Calculated properties

Formula; Space group; System; Functional; Volume [Å³ per atom]; measured
rhombohedral SrBi2HfO6; No. 146; at 6 GPa; SevenNet-l3i5 (machine-learned potential); 15.1; -
AuIn4; Ccce; -; r²SCAN; 24.9; -
rhombohedral SnSi3; No. 166; +3% biaxial strain in the (0001) plane; HSE12s; 24.5; -
rhombohedral ScAlPAs; No. 160; -0.5% biaxial strain in the (11-20) plane; r2SCAN+D3(BJ)-ATM; 24.0; -
TiS; P63/mmc; -; AM05; 14.2; volume 15.18 Å³/atom (diffraction)
trigonal B2NP; No. 156; +3% biaxial strain in the (10-10) plane; N12; 8.9; -
Si3C2Ge; I-4m2; -3% biaxial strain in the (100) plane; N12; 12.4; -
tetragonal SnPtO4; No. 109; -; MACE-MPA-0 (machine-learned potential); 12.0; -